First-principles data

According to GGA-PBEsol, CuRh4Ti5 in P4/mmm has a lowest zone-centre optic mode frequency (negative when imaginary) of 58.28 1/cm. At the DFT-LDA level, Sn5Pb4Si3 in P3m1 shows a density of states within about 0.4 eV of the Fermi energy of 0.234 states/eV per atom. According to PET-OMAD-S (machine-learned potential), In4GaP3Sb2 in R3m ((11-20) plane strained biaxially by +1.6%) (remark: without LO-TO splitting) has a highest Γ-point phonon frequency of 305 1/cm. According to r2SCAN+SOC, Cu2GeTe3 in Imm2 (-0.75% uniaxial strain parallel to [001]) has a cell volume per atom of 27 Å^3/atom. At the MACE-MPA-0 (machine-learned potential) level, Zr2Ni2GeSi in P4mm shows a G_Hill of 83.57 GPa, a Young's modulus E in the Hill approximation of 212.4 GPa, an elastic tensor component C11 of 237.5 GPa, an elastic tensor component C12 of 103.0 GPa, an elastic tensor component C13 of 118.8 GPa and an elastic tensor component C33 of 232.9 GPa. At the r²SCAN level, cubic ZnSe (+1.5% uniaxial strain parallel to [110]) shows a low-frequency dielectric constant of 10. Experimentally, unstrained ZnSe (F-43m) has a static permittivity of 9.1 (clamped). According to PET-MAD-S 1.6 (machine-learned potential), K2NaYI6 in R3 has a cell volume per atom of 43 Å^3/atom. At the HSE level, SrCa2Se3 in P-3m1 shows a calculated lowest direct band-gap energy E_dir of 3.915 eV. According to SevenNet-l3i5 (machine-learned potential), epsilon-Cu3Sn in Pmmn ((001) plane strained biaxially by +1.6%) has a lowest zone-centre optic mode frequency (negative when imaginary) of 69.56 1/cm. According to GGA-PBEsol, damiaoite (PtIn2) (+2.25% [110] uniaxial strain, lateral dimensions fixed) has a lowest zone-centre optic mode frequency (negative when imaginary) of 127.3 1/cm. According to HISS, Zr4IrCu in Cmmm has a cell volume per atom of 19 Å^3/atom. According to r²SCAN, ZnHfO3 in R3c has a low-frequency dielectric constant of 28. At the HSE level, BaCaSeS in P1 shows a cell volume per atom of 29 Å^3/atom. At the HSE level, VNi2 in Cmcm (remark: doubtful) shows a cell volume per atom of 11 Å^3/atom. Experiment gives VNi2 (Immm) a volume of 11.57 Å³/atom (diffraction). At the GGA-PBEsol level, BaV2F6 in P-31m (remark: not the ground state) shows a G_Hill of 16.22 GPa, a Young's modulus E in the Hill approximation of 44.98 GPa, an elastic tensor component C11 of 88.28 GPa, an elastic tensor component C12 of 63.17 GPa, an elastic tensor component C13 of 55.69 GPa and an elastic tensor component C33 of 73.88 GPa. According to GGA-PBEsol, LuCoH6 in R-3m has a low-frequency dielectric constant of 45. According to r²SCAN, Mg2HfTiO6 in R3 (+1.5% uniaxial strain parallel to [0001]) has an a of 5.148 angstrom, a c of 14.17 angstrom, a crystal density of 5.683 g/cm3, a mean NN distance of 1.964 angstrom, a d_min(Hf–first shell) of 1.997 angstrom and a largest Hf–ligand distance in the first coordination shell of 2.204 angstrom. At the r²SCAN level, Ca2ZrTiN4 in P4mm shows a hole effective mass m_h* harmonically averaged over directions of 0.568 m_0. According to r²SCAN, CaTlInBrCl3 in Cm has a highest Γ-point phonon frequency of the simulation cell of 244.5 1/cm and a mixing energy relative to CaTlInBr4 and CaTlInCl4 in the Cm structure of 5.619 meV atom⁻¹. At the GGA-PBEsol level, Sr2Rh3Al in R-3m shows a cell volume per atom of 19 Å^3/atom. At the r2SCAN+D3(BJ) level, WVSe3Te in P3m1 (constrained to the WMoSe3Te lattice) shows a total magnetic moment per atom of 0.2 μB per atom. According to GGA-PBEsol, Mo2VC in P63/mmc has a total magnetic moment per atom of 0.2 μB per atom. At the N12 level, Ni6GeAs in P4/mmm shows a formation energy from the elements of -0.4 eV/atom. According to PET-OMAD-S (machine-learned potential), Ag2ZnSiSSe3 in Cm has a cell volume per atom of 23 Å^3/atom. At the r²SCAN level, CaCd2PdPt in Cmcm (remark: without LO-TO splitting) shows a highest Γ-point phonon frequency of 207 1/cm. At the HSE06+BSE level, SrBePH in P3m1 (constrained to the CaBePH lattice) shows a refractive index at λ = 589 nm from the Bethe–Salpeter equation of 3.240. At the DFT-LDA level, BiInSb2Te6 in R3m shows a cell volume per atom of 31 Å^3/atom. According to LDA (VWN), ScTiN in P-6m2 (remark: doubtful: the average over energy may be far from the value at the Fermi level itself, and can even change the other way) has a density of states within about 0.2 eV of the Fermi energy of 0.521 states/eV per atom. According to r²SCAN, InAlSb2 in Pmm2 has a bulk elastic modulus of 50 GPa. At the GGA-PBEsol level, SiGe in Imm2 (at 1 GPa) shows a cell volume per atom of 22 Å^3/atom. According to GGA-PBEsol, VCoSi in F-43m has a bulk elastic modulus of 208 GPa. According to PET-OMat-S (machine-learned potential), CoGe2 in P-62m has a cell volume per atom of 14 Å^3/atom.